First-principles data

formula & symmetry & case & lab value & functional & remark & heat of formation [eV atom⁻¹] \\
\hline
willemite-II Si3N4 & - & - & Si3N4 (β, P63): formation enthalpy = -827.8 kJ/mol & DFT (r2SCAN) & - & -1.18 \\
In2GaSe3 & Cm & - & - & PET-OMat-S+D3(BJ) (machine-learned potential) & - & -0.50 \\
CoTi & Pm-3m, no. 221 & - & formation enthalpy = -82.6 kJ/mol, or -0.428 eV/atom (298 K, direct synthesis calorimetry) & DFT (PBEsol) & - & -0.41 \\
monoclinic HfO2 & P21/c & - & formation enthalpy = -1113 kJ/mol (monoclinic, 298 K) & SevenNet-l3i5+D3(BJ) (machine-learned potential) & - & -3.63 \\
hexagonal La2O3 & P-3m1 & - & formation enthalpy = -1793.7 kJ/mol (A-type hexagonal) & WC & doubtful: it includes the strain energy of another functional's geometry & -3.57 \\
BiKS2 & R-3m, no. 166 & - & - & r2SCAN+SOC & doubtful: it includes the strain energy of another functional's geometry & -0.86 \\
CdInAlO4 & R3m & - & - & DFT (PBEsol) & - & -1.96 \\
Heusler Co2FeGe & - & - & formation enthalpy = -46.39 kJ/mol, or -0.1202 eV/atom (powder, 298 K, high-temperature direct synthesis calorimetry) & PET-OMat-S (machine-learned potential) & - & -0.17 \\
W3MoS4Te4 & - & 2D slab & - & PET-MAD-S 1.6 (machine-learned potential) & - & -0.46 \\
zinc-blende GaP & F-43m & - & formation enthalpy = -102.5 kJ/mol (cubic, 298 K) & DFT (r2SCAN) & doubtful: it includes the strain energy of another functional's geometry & -0.52 \\
MgCa3OF6 & Pmn21, no. 31 & - & - & DFT (PBEsol) & - & -3.65 \\
PdTiSi2 & Pmc21, no. 26 & - & - & PET-OMAD-S (machine-learned potential) & - & -0.56 \\
SiGe3N4O2 & P1, no. 1 & - & - & DFT (PBEsol) & doubtful: it includes the strain energy of another functional's geometry & -0.88 \\
CoRh & Amm2, no. 38 & - & - & DFT (r2SCAN) & doubtful: it includes the strain energy of another functional's geometry & 0.03 \\
GeSi3 & P3m1, no. 156 & - & - & DFT (LDA) & - & 0.02 \\
ZrHfGe2O8 & I-4, no. 82 & - & - & DFT (PBEsol) & - & -2.66 \\